In the lab, unstrained VS2 (P-3m1) shows a highest zone-centre phonon of 390 cm⁻¹ (powder, 5 K, far-infrared absorption in a CsI pellet). According to PBE+D3(BJ), VS2 in P-3m1 (+3.6% biaxial strain in the (0001) plane) (remark: without LO-TO splitting) has a highest optical phonon frequency at Γ of 404 cm-1. As measured, AuIn2 (Fm-3m) has a volume of 22.91 Å³/atom (diffraction). At the GGA-PBEsol level, AuIn2 in P-3m1 shows a volume of 22.5 Å3/atom. At the GGA-PBEsol level, NiHgF3 in Pm-3m (spins ferromagnetic) (remark: doubtful) shows a mean density of states in a window of roughly ±0.4 eV centred on EF of 0.571 states/eV per atom. According to GGA-PBE, AgZnN in P63/mmc has a mean density of states in a window of roughly ±0.2 eV centred on EF of 0.138 states/eV per atom. According to GGA-PBE, a 2D form of TaWSe4 has an electron work function of 5.30 eV. Experiment gives unstrained PbSnO3 (Fd-3m) a volume of 15.39 Å³/atom (diffraction). According to GGA-PBEsol, lead metastannate (PbSnO3) in Amm2 (under biaxial strain of +1.5% in the (010) plane) has a volume of 14.1 Å3/atom. According to GGA-PBEsol, LuInGa2O6 in R3 (under biaxial strain of -0.8% in the (0001) plane) has a perpendicular strain ε⊥ along the (0001) normal of 0.716 %. At the PBE+D3(BJ) level, In2BSb3 in Imm2 (+2.4% uniaxial strain along [001], other dimensions held) shows a mean density of states in a window of roughly ±0.2 eV centred on EF of 0.088 states/eV per atom, a strain energy of 4.319 meV atom⁻¹ and an applied uniaxial stress (σ > 0 for tension) of 1.942 GPa.